Computed values

Crystal & Symmetry & Case & Functional & Remark & Result & experiment \\
\hline
trigonal HfPtSe$_3$Te & P3m1 & -2% equibiaxial strain in (0001) & PBE+D3(BJ) & - & mean density of states in a window of roughly ±0.2 eV centred on E$_F$ 0.220 states/eV per atom; strain energy per atom 8.537 meV atom⁻¹; average in-plane normal stress (+ tensile, − compressive) -2.887 GPa & - \\
tetragonal ZnO (zinc(II) oxide) & P4$_2$/mmc & - & DFT-PBE & doubtful & mean density of states in a window of roughly ±0.4 eV centred on E$_F$ 0.045 states/eV per atom & - \\
Si5Ge2Sn3 & Cm & +1% biaxial strain in the (001) plane & DFT-PBEsol & doubtful: the k-mesh, or the interpolation on it, may be too coarse & mean density of states in a window of roughly ±0.2 eV centred on E$_F$ 0.072 states/eV per atom & - \\
SrBi2O4 & - & sheet & DFT-PBE & - & E$_{vac}$ − E$_{CBM}$ 1.95 eV & - \\
Y2Si2O7 & P21/m & -1% uniaxial strain along [100] & DFT-PBEsol & - & maximum first-shell bond length around oxygen 1.689 Å; average strain perpendicular to the loading direction 0.312 % & - \\
hexagonal Mn$_4$S$_2$SeTe & P$\bar{6}$m2 & - & MACE-MPA-0 (machine-learned potential) & not the ground state & formation enthalpy -0.36 eV/atom & - \\
ordered W$_{0.5}$Mo$_{0.5}$S$_2$ & - & freestanding sheet & PET-MAD-S 1.6 (machine-learned potential) & - & average in-plane Young's modulus of the sheet 106.5 N/m & - \\
tetragonal C$_2$CrTa & P4/mmm & - & optB86b-vdW & - & mean density of states in a window of roughly ±0.2 eV centred on E$_F$ 0.580 states/eV per atom; mean Fermi velocity ⟨v$_F$⟩ 3.163 10⁵ m/s; spin polarization near the Fermi level 44.53 %; largest atomic spin magnetic moment 2.067 μB & - \\
orthorhombic ordered Ta$_{1.5}$Nb$_{1.5}$Ga & Pmm2 & uniaxially strained by -1% along [100] & PET-OMAD-S (machine-learned potential) & - & atomic volume 16.7 A^3/atom & - \\
cubic AuGaScY & F$\bar{4}$3m & - & PET-OMat-S (machine-learned potential) & - & longitudinal sound speed in the polycrystalline material 3.573 km s⁻¹; speed of sound (shear waves, polycrystal) 1.363 km s⁻¹; Debye characteristic temperature from elastic data 165.2 K & - \\
orthorhombic Co$_3$Ni$_2$Ru$_3$ & Pmm2 & - & PET-OMat-S (machine-learned potential) & - & VRH shear modulus G 121.0 GPa; Hill-averaged Young's modulus 303.6 GPa; Poisson's ratio (Hill) 0.255; longitudinal sound speed in the polycrystalline material 5.906 km s⁻¹; speed of sound (shear waves, polycrystal) 3.389 km s⁻¹; Debye characteristic temperature from elastic data 492.7 K & - \\
Sr3V2O8 & R-3m & +2.4% uniaxial strain along [0001] & vdW-DF & - & atomic volume 15.2 A^3/atom & unstrained Sr3V2O8 (R-3m): volume = 14.10 Å³/atom (diffraction) \\
AlBiFe2O6 & R3 & - & MACE-MPA-0 (machine-learned potential) & - & VRH shear modulus G 60.48 GPa; Hill-averaged Young's modulus 160.6 GPa; elastic modulus C$_{11}$ 262.4 GPa; elastic modulus C$_{12}$ 128.8 GPa; elastic modulus C$_{13}$ 99.34 GPa; elastic modulus C$_{33}$ 227.9 GPa & - \\
orthorhombic Ge$_6$Si$_5$Sn & Pmm2 & - & DFT-PBE & - & computed minimum direct band gap 0.257 eV & - \\
hexagonal InBi (indium bismuthide) & P6$_3$mc & - & DFT-PBE & without LO-TO splitting & highest-frequency Γ mode without LO–TO splitting 138 cm⁻¹ & - \\
cubic O$_6$PbSn$_2$Zr & Fm$\bar{3}$m & - & DFT-PBEsol & - & wavenumber of the lowest-lying optical phonon at the Brillouin zone centre (negative if imaginary) -213.3 cm⁻¹ & - \\
tetragonal FeInMo & I4mm & - & LAK & - & mean density of states in a window of roughly ±0.2 eV centred on E$_F$ 0.511 states/eV per atom; mean Fermi velocity ⟨v$_F$⟩ 4.314 10⁵ m/s; spin polarization near the Fermi level -20.93 %; largest atomic spin magnetic moment 2.429 μB & - \\
monoclinic ordered AlP$_{0.75}$Sb$_{0.25}$ & Cm & shear strain of +1.2% between the [010] and [001] directions & HSE06@PBE & - & computed minimum direct band gap 1.385 eV & - \\
Ga4TeSe3 & P3m1 & +0.75% uniaxial strain along [1-100] & PBE+D4 & - & computed minimum direct band gap 0.373 eV & - \\
rhombohedral CGeOSn & R3m & - & DFT-r2SCAN & - & computed minimum direct band gap 1.879 eV & - \\
cubic IrSi (iridium monosilicide) & P2$_1$3 & uniaxially strained by +1% along [001] & DFT-r2SCAN & - & wavenumber of the lowest-lying optical phonon at the Brillouin zone centre (negative if imaginary) 114.1 cm⁻¹ & - \\
hexagonal Fe$_3$LaPb$_2$ & P6/mmm & pressure: 3 GPa & optB88-vdW & - & total magnetic moment per atom 1.03 Bohr magnetons per atom & - \\
trigonal Al$_2$Co & P$\bar{3}$m1 & - & PET-OMat-S (machine-learned potential) & - & compression modulus 116 GPa & - \\
orthorhombic BaH$_2$ (barium hydride) & Pnma & [100] axis strained by +2.4%, remaining dimensions unchanged & HSE06@PBE & - & computed minimum direct band gap 4.430 eV & - \\